DFT results

Within r2SCAN meta-GGA, C49 hafnium digermanide is found to have a cell length a of 3.779 Å, a unit-cell edge length b of 15.00 Å, a unit-cell parameter c of 3.749 Å, a D_calc of 10.12 g/cc, a mean nearest-neighbour (NN) spacing of 2.666 Å and a smallest interatomic separation of 2.583 Å. Experiment gives it a = 3.793 Å (polycrystal, powder X-ray diffraction, on the paper's own axes).
Ca2CrWO8 [I-4m2] was studied in DFT (PBE), where its D_calc equals 4.123 g/cc, its mean nearest-neighbour (NN) spacing equals 1.841 Å, its cell length a equals 7.403 Å, its unit-cell parameter c equals 6.526 Å, its mean Cr–neighbor distance (4 nearest neighbors) equals 1.659 Å and its mean W–neighbor distance (4 nearest neighbors) equals 1.797 Å.
A cadmium atom occupying a silver lattice site (next to 6 Ag and 6 In) in InAg [Pm, No. 6] (Cd doping level: 20%) was studied in r2SCAN meta-GGA, where its DOS near EF (about ±0.4 eV) equals 0.342 states/eV per atom.
The (11-20) surface of MgZnO2 [R3m] (4.8 Å film) was studied in BLYP, where its EA equals 3.2 eV.
Zn4SO3 [P-43m, No. 215] was studied in BLYP (remark: doubtful: the differences between the cells may be largely numerical noise or rounding), where its bulk modulus B0 equals 89 GPa.
Within DFT (PBEsol), the (100) surface of WGeSi [I4mm] (8.1 Å film) is found to have a mean nearest-neighbour (NN) spacing of 2.577 Å, a vertical distance between the film's topmost and bottommost nuclei of 6.679 Å and a smallest interatomic separation of 2.505 Å.
Within DFT-LDA, a (11-20) slab of SnNaN [P63mc, No. 186] (8.3 Å thick film) (remark: doubtful: it includes the strain energy of another functional's geometry) is found to have a surface energy per unit area of 1.0 J m⁻².
Within r2SCAN meta-GGA, a neutral chromium-on-nickel antisite in nickel chromite [Fd-3m, No. 227] (simulation box of 28 atoms) is found to have an average outward displacement of the defect's nearest neighbors of 0.016 Å and a maximum atomic displacement in the host lattice of 0.042 Å.
Within LAK, a (100) slab of AlGa2As3 [I-4m2, No. 119] (4.1 Å thick film) (remark: doubtful: it includes the strain energy of another functional's geometry) is found to have a surface energy per unit area of 0.6 J m⁻².
Within PBE+D3, a phosphorus atom occupying a silicon lattice site (next to 1 C) in GeSi3C3Sn [P3m1, No. 156] (1 out of 12) is found to have a DOS near EF (about ±0.4 eV) of 0.175 states/eV per atom.
Within DFT (PBE), a (11-20) slab of O3-type sodium cobalt oxide (4.3 Å thick film) is found to have an E_vac − EF of 3.3 eV.
Within PBE0@PBE, BiSbSeTe2 [R3m] is found to have a calculated energy band gap of 0.5 eV.
Within r2SCAN meta-GGA, a (100) slab of ordered AlSe0.5S0.5 [Pmn21, No. 31] (5.6 Å thick film) (remark: doubtful: it includes the strain energy of another functional's geometry) is found to have a surface energy per unit area of 0.7 J m⁻².
BIn3Sb2As2 [Amm2, No. 38] was studied in DFT (PBE), where its DOS near EF (about ±0.4 eV) equals 0.137 states/eV per atom.
Within r2SCAN meta-GGA, ordered In0.5Al0.5As [Cm, No. 8] is found to have a mean atomic volume of 25 Å³ per atom.
Within DFT (PBEsol), ordered Hf0.25Zr0.25Ti0.5O2 [Imm2, No. 44] is found to have a calculated largest energy gap near the Fermi level of 2.342 eV and a calculated energy of the lowest unoccupied state relative to the highest occupied state of 2.342 eV.
A free-standing 2D crystal of ordered Sb2Se1.5Te1.5 [C2/m, No. 12] (layer number N = 1) was studied in HSE06 hybrid DFT, where its calculated minimum vertical band gap equals 1.264 eV.
Within DFT (PBE), the (11-20) surface of MgHgZnTe3 [P3m1] (9.0 Å film) is found to have an EA of 3.7 eV.
Within DFT (PBEsol), a (11-20) slab of CuPt-type In0.5Ga0.5P (6.0 Å thick film) is found to have a surface energy per unit area of 0.8 J m⁻².
The (010) surface of Ga5AlAs6 [Cm] (12.2 Å film) was studied in HSE06@PBE, where its calculated minimum vertical band gap equals 1.627 eV.
The (110) surface of Ra [Im-3m] (17.9 Å film) was studied in DFT (PBEsol), where its calculated energy band gap equals 0.0 eV.
Within DFT (PBEsol), a neutral vacant copper site (site 3 of 5) in ZnCu7 [P2/m, No. 10] (32-atom cell, Zn-rich growth conditions) is found to have an E_form of 1.3 eV.
ordered Sn0.0625Ge0.0625Si0.875 [Amm2, No. 38] was studied in revPBE (remark: doubtful: it includes the strain energy of another functional's geometry), where its ΔEf equals 0.1 eV atom⁻¹.
Within r²SCAN+D4, a neutral N interstitial in Ga3AlN3As [P3m1] (48-atom cell) is found to have a DOS near EF (about ±0.4 eV) of 0.090 states/eV per atom.